First-principles data

formula & symmetry & system & functional & remark & result & measured \\
\hline
WTiRu2O8 & P2/m & +1.5% uniaxial strain along [001] & r2SCAN meta-GGA & - & maximum first-shell bond length around titanium 2.002 angstrom; average Poisson strain -0.648 % & - \\
RuIrO4 & P21/c & - & r2SCAN meta-GGA & - & distance from oxygen to the closest atom in its first coordination shell 1.979 angstrom; maximum first-shell bond length around oxygen 2.008 angstrom & - \\
In3P2As & P3m1 & - & r2SCAN+rVV10 & - & V/N 26 A^3/atom & - \\
ordered Zr0.4Ti0.6N & C2/m & (001) biaxial strain, ε = -1.5% & DFT-LDA & - & DOS near EF (about ±0.2 eV) 0.371 states/eV per atom; ΔE vs. the undeformed cell 8.948 meV/atom; average of the two in-plane principal stresses (tension taken as positive) -9.720 GPa & - \\
YCd4PO4 & P4/mmm & - & GGA-PBE & - & E_form -1.2 eV atom⁻¹ & - \\
Pt5NiGe2Si2 & Cm & -3% biaxial strain in the (001) plane & DFT-LDA & doubtful & ΔE vs. the undeformed cell 24.66 meV/atom & - \\
ordered Ta0.2Nb0.8N & R-3m & 8 GPa & DFT-LDA & - & DOS near EF (about ±0.2 eV) 0.445 states/eV per atom & - \\
NaNO3 & R3m & - & MACE-MPA-0 (machine-learned potential) & - & E_form -1.1 eV atom⁻¹ & NaNO3 (R-3c): formation enthalpy = -467.9 kJ/mol (298 K) \\
CaCuP & P63/mmc & (0001) biaxial strain, ε = -0.75% & r2SCAN meta-GGA & - & cell length a 3.984 angstrom; c-axis length 7.948 angstrom; mass density 4.092 g/cm³; mean NN distance 2.546 angstrom; distance from copper to the closest atom in its first coordination shell 2.300 angstrom; maximum first-shell bond length around copper 2.300 angstrom & unstrained CaCuP (P63/mmc): a = 4.056, c = 7.805 Å (powder XRD) \\
ordered Sc0.5Ga0.5N & C2/m & - & GGA-PBEsol & doubtful: it includes the strain energy of another functional's geometry & E_form -1.1 eV atom⁻¹ & - \\
SrZrN2 & R-3m & (0001) biaxial strain, ε = -1.6% & HSE06@PBE & - & computed energy band gap 1.2 eV & - \\
SnGe2S3 & P4/mmm & - & HSEsol & doubtful: the step to a band edge, which was taken from another method's bands, may not hold here & computed energy band gap 0.0 eV & - \\
Zn2GeO4 & I-42d & - & rigid-ion Morse (force field) & - & V/N 12 A^3/atom & Zn2GeO4 (R-3): volume = 13.41 Å³/atom (diffraction) \\
rocksalt TiC & - & - & PET-OMAD-S (machine-learned potential) & - & arithmetic mean of the Voigt and Reuss shear moduli 157.2 GPa; Hill-averaged Young's modulus 396.6 GPa; c11 543.1 GPa; c12 143.8 GPa; c44 133.9 GPa; νH 0.261 & shear modulus = 184 GPa, Young's modulus = 450 GPa (fibre), C11 = 500 GPa (cubic, single crystal, 298 K), C12 = 110 GPa (single crystal), C44 = 178 GPa (halite, single crystal), Poisson's ratio = 0.19 \\
Sr2ZrSnO6 & I4/m & (110) biaxial strain, ε = +1% & GGA-PBEsol & - & c-axis length 8.326 angstrom; mass density 5.862 g/cm³; mean NN distance 2.174 angstrom; distance from strontium to the closest atom in its first coordination shell 2.618 angstrom; maximum first-shell bond length around strontium 2.862 angstrom; relative change in the (110) interplanar spacing -0.616 % & - \\
HfSSe & P3m1 & (0001) biaxial strain, ε = +3% & DFT-LDA & - & ΔE vs. the undeformed cell 18.66 meV/atom; average of the two in-plane principal stresses (tension taken as positive) 4.305 GPa & - \\
WS2 & P63/mmc & 2 GPa & GFN1-xTB (tight binding) & - & V/N 17 A^3/atom & WS2 (P63/mmc) at ambient pressure: volume = 17.68 Å³/atom (diffraction) \\
Au2InSb & P21/m & - & DFT-LDA & doubtful & DOS near EF (about ±0.2 eV) 0.485 states/eV per atom & - \\
ScCu2GaO4 & P-3m1 & - & HSE06 hybrid DFT & - & computed minimum direct energy gap 3.654 eV & - \\
VB2 & P6/mmm & at the lattice parameters of NbB2 & RPBE & - & DOS near EF (about ±0.2 eV) 0.586 states/eV per atom; mean Fermi velocity ⟨vF⟩ 3.788 10⁵ m/s & - \\
AlSn & P-6m2 & - & GGA-PBE & doubtful & total-energy difference E − E_C2/m 46.58 meV/atom & - \\
TaNb2C3 & Immm & -1.5% [001] uniaxial strain & r2SCAN meta-GGA & - & computed energy band gap 0.0 eV & - \\
K5AgSe3 & P-62m & -0.75% biaxial strain in the (0001) plane & GGA-PBEsol & - & cell length a 8.743 angstrom; c-axis length 4.780 angstrom; mass density 2.836 g/cm³; mean NN distance 2.946 angstrom; distance from silver to the closest atom in its first coordination shell 2.577 angstrom; maximum first-shell bond length around silver 2.577 angstrom & - \\
antiperovskite Sr3SnO & Pm-3m & - & GGA-PBE & without LO-TO splitting & highest optical phonon frequency at Γ 236 cm⁻¹ & - \\